{"compound": "CdHgSeTe", "space_group": "P3m1", "system": "-1% biaxial strain in the (0001) plane", "method": "DFT (r2SCAN)", "lattice parameter a [Å]": 4.460, "cell length c [Å]": 7.422, "density ρ [g/cm³]": 6.749, "mean nearest-neighbor separation [Å]": 2.701, "shortest Hg–X distance (X in the first shell) [Å]": 2.715, "longest Hg bond length in the first coordination shell [Å]": 2.831}
{"compound": "orthorhombic ThPd", "space_group": "#62", "system": "+1% biaxial strain in the (001) plane", "measured": "ThPd (Pnma): a = 7.249, b = 4.571, c = 5.856 Å (diffraction, on the paper's own axes)", "method": "DFT (r2SCAN)", "lattice parameter a [Å]": 7.380, "unit cell dimension b [Å]": 4.620, "cell length c [Å]": 5.757, "density ρ [g/cm³]": 11.45, "mean nearest-neighbor separation [Å]": 2.975, "shortest Th–X distance (X in the first shell) [Å]": 2.992}
{"compound": "tetragonal HfZr2TiO8", "space_group": "#121", "system": "-3% biaxial strain in the (110) plane", "method": "DFT-PBEsol", "lattice parameter a [Å]": 5.035, "cell length c [Å]": 10.05, "density ρ [g/cm³]": 7.009, "mean nearest-neighbor separation [Å]": 1.970, "shortest Hf–X distance (X in the first shell) [Å]": 2.109, "longest Hf bond length in the first coordination shell [Å]": 2.212}
{"compound": "hexagonal lanthana", "space_group": "#164", "system": "-2% biaxial strain in the (0001) plane", "measured": "unstrained La2O3 (P-3m1): a = 3.938, c = 6.136 Å (298 K), density 6.51 g/cm³ (approximate)", "method": "DFT-PBEsol", "lattice parameter a [Å]": 3.827, "cell length c [Å]": 6.191, "density ρ [g/cm³]": 6.892, "mean nearest-neighbor separation [Å]": 2.388, "shortest La–X distance (X in the first shell) [Å]": 2.315, "longest La bond length in the first coordination shell [Å]": 2.683}
{"compound": "orthorhombic Co7Ni", "space_group": "#25", "system": "-0.75% biaxial strain in the (001) plane", "method": "DFT (r2SCAN)", "lattice parameter a [Å]": 3.971, "unit cell dimension b [Å]": 4.911, "cell length c [Å]": 4.315, "density ρ [g/cm³]": 9.298, "mean nearest-neighbor separation [Å]": 2.440, "shortest Ni–X distance (X in the first shell) [Å]": 2.438}
{"compound": "cubic Hf4Co7Ge6", "space_group": "#229", "method": "DFT-PBEsol", "lattice parameter a [Å]": 7.737, "density ρ [g/cm³]": 11.20, "mean nearest-neighbor separation [Å]": 2.478, "shortest Ge–X distance (X in the first shell) [Å]": 2.394, "longest Ge bond length in the first coordination shell [Å]": 2.457}
{"compound": "Sc2Ti2O7", "space_group": "C2/m", "method": "DFT-PBEsol", "lattice parameter a [Å]": 6.343, "unit cell dimension b [Å]": 8.876, "cell length c [Å]": 5.164, "density ρ [g/cm³]": 3.454, "mean nearest-neighbor separation [Å]": 1.871, "conventional unit cell angle β [°]": 100.2}
{"compound": "tetragonal AgNi", "space_group": "#123", "system": "+2.4% uniaxial strain along [001]", "method": "DFT-PBEsol", "lattice parameter a [Å]": 2.670, "cell length c [Å]": 3.790, "density ρ [g/cm³]": 10.24, "mean nearest-neighbor separation [Å]": 2.670, "shortest Ni–X distance (X in the first shell) [Å]": 2.670, "longest Ni bond length in the first coordination shell [Å]": 2.675}
{"compound": "rhombohedral Hf2NbCr2N5", "space_group": "#160", "system": "-1% biaxial strain in the (0001) plane", "method": "DFT (LDA)", "lattice parameter a [Å]": 3.036, "cell length c [Å]": 36.33, "density ρ [g/cm³]": 10.72, "mean nearest-neighbor separation [Å]": 2.107, "shortest Hf–X distance (X in the first shell) [Å]": 2.169, "longest Hf bond length in the first coordination shell [Å]": 2.212}
{"compound": "GaAl5Sb3As3", "space_group": "Pm", "method": "DFT-PBEsol", "lattice parameter a [Å]": 7.250, "unit cell dimension b [Å]": 4.189, "cell length c [Å]": 10.25, "density ρ [g/cm³]": 4.239, "mean nearest-neighbor separation [Å]": 2.529, "conventional unit cell angle β [°]": 90.02}
{"compound": "orthorhombic ordered Ta0.5Nb0.5P", "space_group": "#44", "system": "Imm2 order with 33% unlike pairs", "method": "DFT-PBE", "lattice parameter a [Å]": 3.339, "unit cell dimension b [Å]": 3.343, "cell length c [Å]": 34.26, "density ρ [g/cm³]": 8.751, "mean nearest-neighbor separation [Å]": 2.537}
{"compound": "ScInB2O6", "space_group": "R-3", "system": "+2.4% uniaxial strain along [1-100]", "method": "DFT-PBEsol", "lattice parameter a [Å]": 4.891, "cell length c [Å]": 15.17, "density ρ [g/cm³]": 4.468, "mean nearest-neighbor separation [Å]": 1.536, "shortest In–X distance (X in the first shell) [Å]": 2.172, "longest In bond length in the first coordination shell [Å]": 2.203}
{"compound": "orthorhombic BaFeF4", "space_group": "#36", "measured": "a = 4.24, b = 14.873, c = 5.834 Å (diffraction, on the paper's own axes)", "method": "PBE+U", "lattice parameter a [Å]": 4.289, "unit cell dimension b [Å]": 15.28, "cell length c [Å]": 5.857}
{"compound": "double perovskite MgLa2TiO6", "system": "+1% uniaxial strain along [100]", "measured": "MgLa2TiO6 (P21/c): a = 5.564 Å (powder XRD, on the paper's own axes)", "method": "DFT-PBE", "lattice parameter a [Å]": 5.633, "unit cell dimension b [Å]": 5.632, "cell length c [Å]": 9.686, "density ρ [g/cm³]": 5.917, "mean nearest-neighbor separation [Å]": 2.076, "shortest O–X distance (X in the first shell) [Å]": 1.975}
{"compound": "LaYO3", "space_group": "P3m1", "system": "at 7.5 GPa", "method": "DFT-PBEsol", "lattice parameter a [Å]": 3.742, "cell length c [Å]": 5.722, "density ρ [g/cm³]": 6.601, "mean nearest-neighbor separation [Å]": 2.279, "shortest O–X distance (X in the first shell) [Å]": 2.174, "longest O bond length in the first coordination shell [Å]": 3.023}
{"compound": "Pt2Si", "space_group": "I4/mmm", "measured": "a = 3.93, c = 5.92 Å (ZrH2 type), density 16.268 g/cm³ (X-ray)", "method": "DFT-PBE", "lattice parameter a [Å]": 3.973, "cell length c [Å]": 6.034, "density ρ [g/cm³]": 14.59, "mean nearest-neighbor separation [Å]": 2.494}